Simulation summary

| Compound | Symmetry | Case | Theory | Remark | Result | experiment |
|---|---|---|---|---|---|---|
| ordered Zr0.75Ti0.25O2 | Amm2, No. 38 | - | GW (G₀W₀@PBE) | - | calculated electronic band gap 4.3 eV | - |
| MgZn4O5 | R3m | +1.5% biaxial strain in the (0001) plane | PBE | - | V/N 13 Å³/atom | - |
| SrAl2ZrO6 | R32, No. 155 | - | LDA | doubtful: it includes the strain energy of another functional's geometry | E_f -3.5 eV per atom | - |
| BaFeF4 | Cmc21, No. 36 | alternating spin-up and spin-down (001) planes | WC | - | V/N 15 Å³/atom | BaFeF4 (Cmc21): volume = 15.33 Å³/atom (diffraction) |
| CsCNO | Pnma, No. 62 | - | PBEsol | - | density 3.093 g/cm3; mean nearest-neighbour distance 1.678 angstrom; a 7.780 angstrom; length of lattice vector b 6.440 angstrom; length of lattice vector c 7.496 angstrom; average distance from the O site to its first coordination shell 1.224 angstrom | - |
| ordered Cd0.5Zn0.5O | Pmn21, No. 31 | Pm ordering, 50% unlike pairs | PET-MAD-S 1.6+D3(BJ) (machine-learned potential) | - | V/N 13 Å³/atom | - |
| NaScCrO4 | P21, No. 4 | - | PBE+U | - | a 3.062 angstrom; length of lattice vector b 9.300 angstrom; length of lattice vector c 10.87 angstrom; angle β between the conventional lattice vectors a and c 90.80 ° | - |
| Ba3SnNb2O9 | P-3m1, No. 164 | - | PBE | doubtful | conduction-band effective mass 1.12 m₀ | - |
| ordered Mg0.75Zn0.25O | Cmmm, No. 65 | - | HSE06@PBE | - | calculated minimum direct band gap 5.359 eV | - |
| In2GaAlAs4 | R3m, No. 160 | - | PBE | doubtful: the gap is so narrow that the bands may be crossed or inverted | calculated minimum direct band gap 0.080 eV | - |
| ordered Sn0.5Si0.5C4 | P1, No. 1 | - | PBEsol | - | V/N 8 Å³/atom | - |
| TiRuNiAl | P4mm | - | WC | - | mean density of states in a window of roughly ±0.2 eV centred on EF 0.377 states/eV per atom | - |
| HgZnSeTe | P3m1, No. 156 | keeping the CdZnSeTe lattice | PET-MAD-S 1.6 (machine-learned potential) | without LO-TO splitting | ω_max(Γ) 208 cm-1 | - |
| GaAl2As3 | Imm2, No. 44 | - | optB88-vdW | - | V/N 24 Å³/atom | - |
| Ag2AuSn | P3m1, No. 156 | (0001) plane strained biaxially by +1% | r²SCAN+D3(BJ) | - | mean Fermi velocity ⟨vF⟩ 10.88 10⁵ m/s | - |
| MgZn2O3 | P63mc, No. 186 | keeping the CdZn2O3 lattice | MACE-MPA-0 (machine-learned potential) | - | VRH shear modulus G 42.27 GPa; aggregate Young's modulus Y (VRH) 104.4 GPa; C11 128.3 GPa; C12 44.48 GPa; C13 27.01 GPa; C33 136.6 GPa | - |
| SnS2 | - | freestanding sheet | PET-OMAD-S (machine-learned potential) | - | average two-dimensional elastic modulus E2D 63.13 N/m | - |
| B4N3P | P-6m2, No. 187 | - | LDA | - | compression modulus 110 GPa | - |
| ordered Ge0.25Si0.75O2 | C2, No. 5 | (001) plane strained biaxially by -2.4% | LDA | - | calculated minimum direct band gap 4.792 eV | - |
| ordered InSb0.6As0.4 | I-4m2, No. 119 | - | PET-OMat-S (machine-learned potential) | - | lowest zone-centre optic mode frequency (negative when imaginary) 32.90 cm-1 | - |
| HfIr3Rh3As4 | Amm2 | +2% biaxial strain in the (100) plane | PBE | - | a 3.637 angstrom; length of lattice vector b 7.460 angstrom; length of lattice vector c 13.07 angstrom; density 12.77 g/cm3; mean nearest-neighbour distance 2.499 angstrom; shortest Ir–neighbor distance in the first coordination shell 2.403 angstrom | - |
| FeNbS4 | P-6m2, No. 187 | treated as non-magnetic | r²SCAN+rVV10 | - | mean density of states in a window of roughly ±0.2 eV centred on EF 0.899 states/eV per atom | - |
| CaHf2W2S6 | P4/mmm, No. 123 | at a pressure of 10 GPa | PBEsol | - | mean density of states in a window of roughly ±0.4 eV centred on EF 0.376 states/eV per atom | - |
| MgGeO3 | R32, No. 155 | (0001) plane strained biaxially by +2.4% | SevenNet-l3i5 (machine-learned potential) | - | E_strain 12.96 meV per atom; mean in-plane normal stress in the tension-positive convention 8.330 GPa | - |
| CGeSi4 | Imm2, No. 44 | -1.5% axial strain in the [100] direction | WC | - | calculated electronic band gap 0.0 eV | - |
| ordered ZnSe0.5Te0.5 | P3m1, No. 156 | (0001) plane strained biaxially by +2% | PBEsol | - | strain perpendicular to the (0001) plane -1.135 % | - |
| ZrO2 | C2/m, No. 12 | - | PBE | - | V/N 15 Å³/atom | ZrO2 (P21/c): volume = 11.70 Å³/atom (diffraction) |
| 8H-SiC | - | (0001)-plane biaxial strain: +2%, cell clamped out of plane | HSE06@PBE | - | calculated electronic band gap 2.6 eV | unstrained SiC (8H, P63mc): band gap = 2.86 eV (indirect, exciton gap) |
| ScSbSe2Te | R3m, No. 160 | - | LDA | - | V/N 26 Å³/atom | - |
| ordered Ge0.25Si0.75 | R3m, No. 160 | (0001) plane strained biaxially by +1% | r²SCAN | - | calculated electronic band gap 0.7 eV | - |
| PbSi5Ge6 | Cm, No. 8 | - | WC | - | V/N 23 Å³/atom | - |
| Sn2PbSeTe2 | P3m1 | - | LDA | - | lowest zone-centre optic mode frequency (negative when imaginary) 14.53 cm-1 | - |